Computed values

compound; symmetry; experiment; theory; bulk modulus K [GPa]
Zn3TeN4; I-42m, #121; -; DFT-PBEsol; 149
Hf2Ta3NbC6; P-3m1, #164; -; DFT-PBEsol; 308
WTaNb2C2; P3m1; -; PET-OMAD-S (machine-learned potential); 226
TaAgZn2; P4mm, #99; -; PET-OMat-S (machine-learned potential); 112
LiYTe2; I41/amd, #141; -; WC; 42
CdIn2GeO6; R-3, #148; -; DFT-r2SCAN; 153
Na4KI5; Immm, #71; -; PET-OMat-S (machine-learned potential); 14
Zn3Se2Te; Imm2; -; SevenNet-l3i5+D3(BJ) (machine-learned potential); 60
In6NP4As; R3, #146; -; DFT-PBEsol; 70
ZrRuGa; Imma, #74; -; PET-OMat-S (machine-learned potential); 148
δ-tungsten mononitride; -; bulk modulus = 383 GPa; DFT-PBEsol; 407
Cd2HgZnS4; Amm2, #38; -; Stillinger-Weber (force field); 66
Hf2AlN MAX phase; -; -; MACE-MPA-0 (machine-learned potential); 148
Nb5Mn; Cmmm; -; DFT-HSE06; 189
ZrZn3; Pm-3m, #221; -; DFT-PBEsol; 109
Al3P2As; P3m1, #156; -; PET-OMat-S (machine-learned potential); 77
Cu2CdSiSe2Te2; C2; -; SevenNet-0+D3(BJ) (machine-learned potential); 57
SnGe3Se8; C2, #5; -; DFT-PBEsol; 17
Y4AsP2Se; P2/m; -; DFT-PBEsol; 89
Cd2Zn2S3Se; Pmm2; -; PET-MAD-S 1.6 (machine-learned potential); 64
CuAgS4O10; P-1, #2; -; MACE-MPA-0+D3(BJ) (machine-learned potential); 22
La2CuAsS5; Ima2, #46; -; DFT-PBEsol; 71
YAgS2; P212121; -; PET-OMat-S (machine-learned potential); 62
Hf4Pt4Zn3Hg; P-1, #2; -; DFT-PBEsol; 173
NbW5V2; I4/mmm, #139; -; PET-OMAD-S (machine-learned potential); 247
In2LuAlSe2S4; P1, #1; -; MACE-MPA-0+D3(BJ) (machine-learned potential); 74
W2RhCo; I4/mmm, #139; -; DFT-PBEsol; 312
BaAgSn; P63/mmc; -; DFT-PBEsol; 41
O3-type sodium cobalt oxide; -; -; DFT-PBEsol; 152
Cr4SeS7; Cm, #8; -; rVV10; 52
Ir3Ni3Ge2Si; P-62m, #189; -; MACE-MPA-0 (machine-learned potential); 228
VMnAl; I4mm; -; HISS; 198